When CuAl3 in Pm-3m is calculated with DFT-PBEsol, the DOS within ~0.2 eV of EF is 0.350 states/eV per atom, the mean magnitude of the group velocity on the Fermi surface is 12.80 10⁵ m/s, the shear modulus (VRH average) is 39.45 GPa, the E_VRH is 104.6 GPa, the elastic stiffness coefficient c11 is 177.5 GPa and the elastic stiffness coefficient c12 is 61.41 GPa. When strontium sulfide (SrS) in Fm-3m, cubic (lattice parameters set to BaS values) is calculated with optB88-vdW, the calculated lowest direct band-gap energy E_dir is 2.687 eV. As measured, unstrained SrS (NaCl type, Fm-3m) has a smallest direct gap of 4.83 eV (single crystal, 2 K, direct gap at X point). We ran DFT (LDA) on NaCl-type scandium arsenide and found that its bulk modulus is 100 GPa. When D019 trititanium aluminide (P = 4.5 GPa) is calculated with DFT-PBEsol, the V/N is 15.5 A^3/atom. When Ti3Al (P63/mmc) at ambient pressure is measured, the volume is 16.72 Å³/atom (300 K, diffraction).